Simulation summary

When ordered W0.75Mo0.25Ge0.25Si1.75 (Pmm2) (under +0.75% shear between [001] and [010]) is calculated with DFT (r2SCAN), the mean NN distance is 2.586 Å, the minimum distance from W to its nearest neighbors is 2.592 Å and the d_max from W to its first coordination shell is 2.680 Å.
When a 2D sheet of ordered InTe0.5Se0.5 (in-plane strain: +2%, biaxial) is calculated with HSE06@PBE (remark: doubtful), the valence band maximum below the vacuum level is 5.81 eV.
We ran DFT (LDA) on KLaTi2O6 (P4/mmm) ((001)-plane biaxial strain: +2%, cell clamped out of plane) and found that its mean NN distance is 2.097 Å, its minimum distance from La to its nearest neighbors is 2.647 Å and its d_max from La to its first coordination shell is 2.778 Å.
We ran GFN1-xTB (tight binding) on α-gallium oxide (-0.5% biaxial strain parallel to (0001)) and found that its volume is 10.4 Å³/atom. Measurements on unstrained Ga2O3 (C2/m) find a volume of 10.44 Å³/atom (273 K, diffraction).
We ran DFT-PBE on In2AlN3 (Cmc21) and found that its d_max from In to its first coordination shell is 2.214 Å.
When PtCd2 (Fm-3m) is calculated with PET-OMat-S (machine-learned potential), the formation enthalpy is -0.23 eV atom⁻¹.
We ran PET-OMat-S (machine-learned potential) on Ta3MoS7Se (P3m1) (remark: doubtful: it includes the strain energy of another functional's geometry) and found that its formation enthalpy is -0.95 eV atom⁻¹.
When PdPtSe2 (P-3m1) is calculated with DFT-PBEsol, the crystallographic density D_x is 10.51 g cm⁻³, the mean NN distance is 2.617 Å, the unit-cell parameter a is 3.876 Å, the c-axis lattice parameter is 5.579 Å and the average Se-site bond length (6 nearest neighbors) is 2.637 Å.
When YSc3Al3N7 (R3m) is calculated with PET-OMAD-S (machine-learned potential), the lowest q = 0 optical phonon frequency ν_opt (minus sign if imaginary) is 81.46 cm-1.
We ran SevenNet-0 (machine-learned potential) on Pb6SnTe7 (R-3) and found that its volume is 35.1 Å³/atom.
We ran DFT (r2SCAN) on TiPtS4 (P2/m) (cell parameters taken from TiPtSe4) and found that its calculated energy gap is 0.40 eV.
We ran PBE+D3(BJ) on ScTaSe2Te2 (P-6m2) (on the lattice of ScVSe2Te2) and found that its mean NN distance is 2.714 Å and its average Ta-site bond length (6 nearest neighbors) is 2.789 Å.